WV2SnS8 in P2/m by rVV10 => average volume per atom 19.7 Å^3/atom
spinel trinickel tetrasulfide by r²SCAN => average volume per atom 14.8 Å^3/atom; vs experiment: volume 16.05 Å³/atom (diffraction)
rhombohedral Fe<sub>5</sub>Co<sub>2</sub>Pt in R3m, No. 160 by GGA-PBEsol => average volume per atom 11.7 Å^3/atom
cubic TaTiW<sub>2</sub> in Fm-3m, No. 225 by GGA-PBEsol => average volume per atom 16.1 Å^3/atom
tetragonal Ti<sub>2</sub>MnFePd<sub>2</sub>Al<sub>2</sub> in P-4m2, No. 115 by mBEEF => average volume per atom 13.5 Å^3/atom
tetragonal Sr<sub>5</sub>CaCd<sub>4</sub> in P4/mmm, No. 123 by r²SCAN => average volume per atom 36.2 Å^3/atom
La2S2HF in P-6m2 by HSE => average volume per atom 18.8 Å^3/atom
tetragonal TbTeF in P4/nmm, No. 129 by GGA-PBEsol => average volume per atom 20.3 Å^3/atom